With vdW-DF-cx, we obtain for dhcp La (P63/mmc) an a-axis length of 3.659 Å and a cell parameter along the c axis of 11.696 Å. Measurements on it find a = 3.75 Å (hexagonal).

Calculations on AuHf2 (I4/mmm) with DFT-PBE yield an a-axis length of 3.248 Å and a cell parameter along the c axis of 11.715 Å. In experiments on AuHf2 (I4/mmm), a = 3.231, c = 11.606 Å (diffraction).

With RPBE, we obtain for CdMg3 (P63/mmc) an a-axis length of 6.421 Å and a cell parameter along the c axis of 5.108 Å. When CdMg3 (P63/mmc) is measured, a = 6.27 Å (Ni3Sn type).

With r2SCAN+D3, we obtain for gahnite (Al2O4Zn) an a-axis length of 8.054 Å. In experiments on it, a = 8.062 Å (spinel).

Calculations on bcc W with rVV10 yield an a-axis length of 3.205 Å. In experiments on W (Im-3m), a = 3.16 Å (bcc, 298 K).

With BLYP, we obtain for Fe3C-type Pd3Si an a-axis length of 5.969 Å, a lattice constant b of 7.742 Å and a cell parameter along the c axis of 5.470 Å. Experiment gives Pd3Si (Pnma) a = 5.735, b = 7.555, c = 5.26 Å (diffraction, on the paper's own axes).

Calculations on B3CsGeO7 (Pna21) with AM05 yield an a-axis length of 9.638 Å, a lattice constant b of 10.148 Å and a cell parameter along the c axis of 7.044 Å. Experimentally, it has a = 9.542, b = 9.823, c = 7.009 Å (293 K, diffraction, on the paper's own axes).

With DFT-PBE, we obtain for zincblende MgS an a-axis length of 5.697 Å. Experimentally, it has a = 5.62 Å (zincblende).

With HSE06+D3, we obtain for theta-Al2Cu an a-axis length of 5.898 Å and a cell parameter along the c axis of 4.819 Å. Experimentally, it has a = 6.063, c = 4.872 Å (Al2Cu type (tI12)).

Calculations on Heusler GaNbNi2 with MS2 yield an a-axis length of 5.919 Å. Experimentally, it has a = 5.958 Å (Cu2MnAl type).

With RPBE, we obtain for zero-dimensional perovskite Br6Cs4Pb (R-3c) an a-axis length of 14.660 Å and a cell parameter along the c axis of 18.075 Å. Measurements on Br6Cs4Pb (R-3c) find a = 13.73, c = 17.32 Å (diffraction).

Calculations on Heusler Pd2SnZr with r2SCAN+rVV10 yield an a-axis length of 6.568 Å. Experimentally, it has a = 6.561 Å (cubic MnCu2Al-type full Heusler, 300 K, powder XRD).

Calculations on Ni4B3 (Pnma) with vdW-DF2 yield an a-axis length of 12.262 Å, a lattice constant b of 3.028 Å and a cell parameter along the c axis of 6.782 Å. As measured, it has a = 11.954, b = 2.982, c = 6.568 Å (diffraction, on the paper's own axes).

Calculations on OsTe2 (Pa-3) with BLYP yield an a-axis length of 6.614 Å. Experiment gives it a = 6.38 Å (C2 (pyrite type), diffraction).

Calculations on α-BLiO2 with DFT-r2SCAN yield an a-axis length of 5.819 Å, a lattice constant b of 4.354 Å, a cell parameter along the c axis of 6.412 Å and a lattice parameter β of 114.88 degrees. In the lab, it shows a = 5.853, b = 4.346 Å (monoclinic, infinite BO2 chains, single crystal, P2_1/c setting, single-crystal XRD, on the paper's own axes).

Calculations on Ca2CuO3 (Immm) with LAK yield an a-axis length of 3.271 Å, a lattice constant b of 3.804 Å and a cell parameter along the c axis of 12.281 Å. When it is measured, a = 3.259, b = 3.779, c = 12.239 Å (diffraction, on the paper's own axes).

With DFT-PBEsol, we obtain for TiS3 (P21/m) an a-axis length of 4.905 Å, a lattice constant b of 3.366 Å and a lattice parameter β of 97.12 degrees. When it is measured, a = 4.973, b = 3.405, c = 8.815 Å (powder XRD at room temperature, on the paper's own axes).

Calculations on BaFeO10Si4 (P4/ncc) with PBE+D3 (remark: D3 may have made this false) yield an a-axis length of 7.551 Å and a cell parameter along the c axis of 16.247 Å. In experiments on it, a = 7.495, c = 16.05 Å (gillespite, X-ray diffraction).

With revTPSS, we obtain for S4Sc2Zn (Fd-3m) an a-axis length of 10.499 Å. In the lab, it shows a = 10.483 Å (spinel).

Calculations on RhSi (P21/c) with optB86b-vdW yield an a-axis length of 4.596 Å, a lattice constant b of 4.586 Å, a cell parameter along the c axis of 5.590 Å and a lattice parameter β of 115.39 degrees. When it is measured, a = 4.588, b = 4.568, c = 5.535 Å (on the paper's own axes).

With MS2, we obtain for B2 TiCo (Pm-3m) an a-axis length of 2.984 Å. When TiCo (Pm-3m) is measured, a = 2.995 Å (CsCl type).

With optB88-vdW, we obtain for Nd10OSe14 (I41/acd) an a-axis length of 15.732 Å and a cell parameter along the c axis of 20.810 Å. Experiment gives it a = 15.598, c = 20.629 Å (293 K, diffraction).

Calculations on Cu2S4SnZn (I-4) with optB88-vdW yield an a-axis length of 5.468 Å and a cell parameter along the c axis of 10.926 Å. Experiment gives it a = 5.432 Å (powder, X-ray diffraction).

With BLYP, we obtain for claudetite (As2O3) (P21/c) (remark: it relaxed far from the starting structure) an a-axis length of 4.803 Å, a lattice constant b of 19.889 Å, a cell parameter along the c axis of 7.390 Å and a lattice parameter β of 126.87 degrees. When it is measured, a = 4.546, b = 13.001 Å (X-ray diffraction, on the paper's own axes).

Calculations on orthorhombic S2Si with r2SCAN+rVV10 yield an a-axis length of 5.537 Å, a lattice constant b of 9.543 Å and a cell parameter along the c axis of 5.524 Å. Experimentally, S2Si (Ibam) has a = 5.564 Å (structure determination, on the paper's own axes).

With optB88-vdW, we obtain for rock-salt NSc an a-axis length of 4.500 Å. In the lab, it shows a = 4.496 Å (face-centred cubic).

Calculations on Pt (Fm-3m) with rVV10 yield an a-axis length of 4.018 Å. Measurements on it find a = 3.91 Å (fcc, X-ray diffraction).

Calculations on O18Pb2Se5V3 (Pnma) with revPBE (remark: it relaxed far from the starting structure) yield an a-axis length of 18.393 Å, a lattice constant b of 11.018 Å and a cell parameter along the c axis of 9.293 Å. Measurements on it find a = 17.013, b = 10.71, c = 9.059 Å (293 K, diffraction, on the paper's own axes).

Calculations on Sc2Al (P63/mmc) with r2SCAN+rVV10 yield an a-axis length of 4.879 Å and a cell parameter along the c axis of 6.149 Å. Experimentally, Sc2Al (P63/mmc) has a = 4.888, c = 6.166 Å (Ni2In type, powder, X-ray diffraction).

Calculations on filled skutterudite Fe4LaSb12 with revPBE+D3 yield an a-axis length of 9.012 Å. Experiment gives it a = 9.139 Å (filled skutterudite).

With revPBE+D3, we obtain for hexagonal close-packed Lu an a-axis length of 3.453 Å and a cell parameter along the c axis of 5.376 Å. Experiment gives it a = 3.5, c = 5.56 Å (hcp, 298 K).

Calculations on EuZn2P2 (P-3m1) with HSEsol yield an a-axis length of 4.043 Å and a cell parameter along the c axis of 6.913 Å. Experimentally, it has a = 4.078, c = 6.983 Å (15 K, powder XRD).